Crystal, Symmetry, System, Method, Remark, Computed electronic band gap [eV], lab value
Sr-Pt-Zn compound SrPtZn, #187, "(112̄0) face, film thickness 4.3 Å", DFT-PBEsol, -, 0.00, -
Ag₂Te₂Se, #12, "(100) face, film thickness 10.4 Å", DFT-HSE06, -, 0.00, -
Ru-Fe-Al compound Ru₄FeAl₅, #123, "(110) face, film thickness 8.4 Å", DFT-HSE06, -, 0.00, -
Mg-Mn-Pt compound Mg₅MnPt₆, #71, "(001) face, film thickness 6.2 Å", DFT-r2SCAN, -, 0.00, -
Ta-Mo compound Ta₄Mo₃, #166, "(0001) face, film thickness 6.5 Å", HSE03, -, 0.00, -
cadmium zinc telluride (CdZn₂Te₃), #44, -, DFT-HSE06, -, 1.85, -
Mn-Au-Ag compound MnAu₂Ag, #119, -, PBEsol+DMFT, -, 0.00, -
Ti-Mo-Ni compound Ti₃MoNi₂, #123, "(110) face, film thickness 6.6 Å", DFT-PBEsol, -, 0.00, -
Pd2In, C2/m, "(110) surface, 11.1 Å film", DFT-PBEsol, -, 0.00, -
Rb2PdSSe, Cmc21, -, HISS, -, 2.61, -
barium strontium bismuth chloride (BaSrBiCl), #8, -, DFT-r2SCAN, -, 1.16, -
Mg-Zn-Bi compound MgZnBi, #12, "two-dimensional (2D) nanosheet, layer count 3", HSE06+D3(BJ), -, 0.00, -
strontium gold phosphide (SrAuP), #187, "(112̄0) face, film thickness 8.6 Å", DFT-HSE06, -, 0.79, -
UNCl, P4/nmm, -, DFT-HSE06, doubtful, 0.68, -
tantalum sulfide (Ta₅S₈), #12, "two-dimensional (2D) nanosheet, number of layers: 1", DFT (LDA), -, 0.00, -
zirconium sulfide (ZrS₂), #227, "(001) face, film thickness 12.9 Å", HISS, -, 1.75, "bulk ZrS2 (1T octahedral layered, P-3m1): band gap 1.68 eV"